DFT results

CeFe2Zn3 (#191) by PET-OMat-S (machine-learned potential) => formation energy -0.09 eV per atom
NiTiZn$_{5}$ (P4/mmm, no. 123) by LDA => density of states within about 0.2 eV of the Fermi level 0.479 states/eV per atom
Au$_{3}$CsRb$_{2}$Sb$_{2}$ (R-3m, no. 166) by r2SCAN+D3(BJ) => electron effective mass 0.29 electron masses
TiV2AlC2 (P63/mmc) by r2SCAN => bulk modulus 200 GPa
Ga$_{2}$SeSi (Pmm2, no. 25) by MACE-MPA-0 (machine-learned potential) => volume 23.8 Å³ per atom
AlCrGaInO$_{6}$ (R3, no. 146), uud spin arrangement by PBEsol+U => largest spin moment on one atom 2.897 μB, energy relative to the parallel start -0.004 meV per Cr atom
ordered Mg$_{0.6}$Hg$_{0.4}$S$_{0.8}$Se$_{0.2}$ (I-4m2, no. 119) by PBEsol => hole mass (harmonic mean over directions) 0.390 m_e
AlB2-type ZrB2 (P6/mmm), +2% uniaxial strain along [0001] by PBEsol => volume 10.2 Å³ per atom; vs expt.: unstrained ZrB2 (P6/mmm): volume = 10.18 Å³/atom (diffraction)
CoRuSc$_{4}$ (P4/mmm, no. 123) by optPBE-vdW => volume 19.5 Å³ per atom
NaReF6 (R-3m) by SevenNet-l3i5 (machine-learned potential) => lowest optical phonon at the zone centre (negative if imaginary) -80.66 cm⁻¹
Al$_{4}$CoMgO$_{8}$ (F-43m, no. 216) by HSE06 => electron effective mass 3.51 electron masses
SiGa (I-4m2) by PBEsol => volume 16.8 Å³ per atom
TeAsI (Cm), Pm order with 50% unlike pairs by LDA (remark: doubtful: it includes the strain energy of another functional's geometry) => energy relative to the P21/m order -10.98 meV/atom
MgSc$_{3}$Se (Cmcm, no. 63) by PBEsol => formation energy -0.60 eV per atom
CdPbS$_{3}$Sn (P3m1, no. 156) by MS0 => volume 23.8 Å³ per atom
alpha-O$_{4}$Sr$_{2}$V (I4/mmm, no. 139), biaxially strained by -1.5% in the (001) plane by r2SCAN => density of states within about 0.2 eV of the Fermi level 0.217 states/eV per atom, spin polarisation near the Fermi level 95.07 %, largest spin moment on one atom 0.995 μB, energy relative to the unstrained cell 5.892 meV/atom, mean in-plane stress, positive in tension -4.921 GPa